compound  symmetry  case  functional  remark  result  expt.
Y2CS  P6_3/mmc  arsenic substituting for carbon, 1 out of 8  r2SCAN+SOC  -  calculated largest energy gap near the Fermi level 0.213 eV; calculated electronic gap between occupied and empty levels 0.000 eV  -
chalcopyrite zinc tin antimonide  -  -  TPSSh  -  calculated largest energy gap near the Fermi level 0.479 eV; calculated electronic gap between occupied and empty levels 0.479 eV  band gap = 0.4 eV (chalcopyrite)
strontium monofluorophosphate  P2_1/c  sulfur substituting for fluorine, 1 out of 4  r2SCANh  -  calculated largest energy gap near the Fermi level 4.334 eV; calculated electronic gap between occupied and empty levels 1.995 eV; total spin moment per cell 1 μB; largest local spin magnetic moment μ_spin 0.511 μB  -
Y3Sc3In2N8  P2/m  carbon substituting for nitrogen (next to 1 In, 2 Sc and 3 Y), 1 out of 16  LDA  -  calculated largest energy gap near the Fermi level 0.329 eV; calculated electronic gap between occupied and empty levels 0.000 eV  -
Ga7As4Sb3  P1  germanium substituting for antimony (site 1 of 3), 1 out of 6  r2SCAN  -  calculated largest energy gap near the Fermi level 0.259 eV; calculated electronic gap between occupied and empty levels 0.000 eV  -
smirnite (Bi2TeO5)  -  -  N12-SX  -  calculated largest energy gap near the Fermi level 3.301 eV; calculated electronic gap between occupied and empty levels 3.301 eV  band gap = 3.21 eV
Cs2GeBr6  Fm-3m  neutral missing germanium atom, supercell of 36 atoms  r2SCANh  -  calculated largest energy gap near the Fermi level 1.066 eV; calculated electronic gap between occupied and empty levels 1.066 eV  -
Al3P2As  P-4m2  neutral missing aluminum atom (site 4 of 4), supercell of 48 atoms  HSE06  -  calculated largest energy gap near the Fermi level 0.609 eV; calculated electronic gap between occupied and empty levels 0.000 eV  -
cubic tungsten trioxide  -  -  HSE06  -  calculated largest energy gap near the Fermi level 1.678 eV; calculated electronic gap between occupied and empty levels 1.678 eV  WO3 (P21/c): band gap = 2.7 eV
cesium tetrafluoroaurate  C2/m  magnesium substituting for gold (site 2 of 2), 1 out of 4  HSE06  -  calculated largest energy gap near the Fermi level 4.309 eV; calculated electronic gap between occupied and empty levels 0.252 eV; total spin moment per cell 1 μB; largest local spin magnetic moment μ_spin 0.244 μB  -
AlB3N4  P-43m  neutral N interstitial, 32-atom cell  PBEsol+D3(BJ)  -  calculated largest energy gap near the Fermi level 1.516 eV; calculated electronic gap between occupied and empty levels 0.000 eV  -
In3GaAl4N8  Cm  neutral N vacancy (site 8 of 8), 32-atom cell  PBEsol  -  calculated largest energy gap near the Fermi level 1.534 eV; calculated electronic gap between occupied and empty levels 0.000 eV  -
bixbyite indium oxide  -  -  PBE0  -  calculated largest energy gap near the Fermi level 3.336 eV; calculated electronic gap between occupied and empty levels 3.336 eV  band gap = 2.7 eV (bixbyite, indirect, from optical absorption, approximate)
AgGaTe2  I-42d  Y substituting for Ag, 1 in 8  HSE06  -  calculated largest energy gap near the Fermi level 1.029 eV; calculated electronic gap between occupied and empty levels 0.000 eV  undoped AgGaTe2 (I-42d): band gap = 1.32 eV
BeZn3Te4  P3m1  antimony substituting for tellurium (site 3 of 4), 1 out of 16  r2SCAN  -  calculated largest energy gap near the Fermi level 1.817 eV; calculated electronic gap between occupied and empty levels 0.000 eV  -
cesium hexafluorostannate  Fm-3m  potassium substituting for cesium, 12.5% K doping  HSE06  -  calculated largest energy gap near the Fermi level 8.089 eV; calculated electronic gap between occupied and empty levels 8.089 eV  -
germanium selenide  Cm  neutral copper interstitial defect, supercell of 30 atoms  HSE06  -  calculated largest energy gap near the Fermi level 0.991 eV; calculated electronic gap between occupied and empty levels 0.000 eV  undoped GeSe (orthorhombic, Pnma): band gap = 1.16 eV
Cd8PS5Te2  P1  near pair  PBEsol  doubtful: the moment doesn't fit the electron count, so bands are partly filled on this k-mesh  calculated largest energy gap near the Fermi level 0.449 eV; calculated electronic gap between occupied and empty levels 0.000 eV  -
Cu2CdSnTe4  I-42m  Se substituting for Te, 1 in 16  M06-HF  doubtful  calculated largest energy gap near the Fermi level 5.491 eV  -
KAgZrF6  P312  neutral potassium interstitial, supercell of 27 atoms  HSE06  -  calculated largest energy gap near the Fermi level 3.097 eV; calculated electronic gap between occupied and empty levels 1.225 eV; total spin moment per cell 1 μB; largest local spin magnetic moment μ_spin 0.167 μB  -
GaAl2N3  C2/m  neutral N vacancy (site 1 of 4), 48-atom cell  HSE06  -  calculated largest energy gap near the Fermi level 2.478 eV; calculated electronic gap between occupied and empty levels 0.540 eV; total spin moment per cell 1 μB; largest local spin magnetic moment μ_spin 0.122 μB  GaAl2N3 (alloy, P63mc): band gap = 4.87 eV (film, optical transmittance and reflectance)
Ge2ZrF8  C2/m  O substituting for F (site 3 of 3), 1 in 32  r2SCAN  -  calculated largest energy gap near the Fermi level 2.257 eV; calculated electronic gap between occupied and empty levels 1.647 eV  -
Ga2BN3  Imm2  -  HSE06  -  calculated largest energy gap near the Fermi level 4.101 eV; calculated electronic gap between occupied and empty levels 4.101 eV  -
CdAlAsSe  R3m  tin substituting for aluminum, 1 out of 7  vdW-DF-cx  -  calculated largest energy gap near the Fermi level 0.854 eV; calculated electronic gap between occupied and empty levels 0.000 eV  -
manganese carbonate  P2/c  boron substituting for carbon, 1 out of 6  r2SCAN+rVV10  not the ground state  calculated largest energy gap near the Fermi level 2.481 eV; calculated electronic gap between occupied and empty levels 0.000 eV  -
Cd7S3SeTe3  R3m  neutral missing cadmium atom (site 7 of 7), supercell of 42 atoms  HSE06  doubtful: the moment doesn't fit the electron count, so bands are partly filled on this k-mesh  calculated largest energy gap near the Fermi level 1.069 eV; calculated electronic gap between occupied and empty levels 0.000 eV; total spin moment per cell 1 μB; largest local spin magnetic moment μ_spin 0.261 μB  -
Mg3CdO4  Cmmm  N substituting for O (next to 1 Cd and 5 Mg), 1 in 16  HISS  -  calculated largest energy gap near the Fermi level 2.849 eV; calculated electronic gap between occupied and empty levels 2.849 eV; total spin moment per cell 1 μB; largest local spin magnetic moment μ_spin 0.666 μB  -
InGa7P8  Amm2  -  HSE06  -  calculated largest energy gap near the Fermi level 2.233 eV; calculated electronic gap between occupied and empty levels 2.233 eV  -
BiGaO3  Pcca  As substituting for Ga, 12.5% As  HSE06  -  calculated largest energy gap near the Fermi level 2.159 eV; calculated electronic gap between occupied and empty levels 2.159 eV  -
ScGa2AlN4  Amm2  neutral missing aluminum atom, supercell of 32 atoms  HSE06  doubtful: the moment doesn't fit the electron count, so bands are partly filled on this k-mesh  calculated largest energy gap near the Fermi level 1.348 eV; calculated electronic gap between occupied and empty levels 0.000 eV; total spin moment per cell 2 μB; largest local spin magnetic moment μ_spin 0.678 μB  -
Sr2H2BrI  P4mm  chlorine substituting for iodine, 1 out of 8  HSE06  -  calculated largest energy gap near the Fermi level 4.692 eV; calculated electronic gap between occupied and empty levels 4.692 eV  -
Mg3CdZn2O6  C222  -  optB88-vdW  -  calculated largest energy gap near the Fermi level 1.672 eV; calculated electronic gap between occupied and empty levels 1.672 eV  -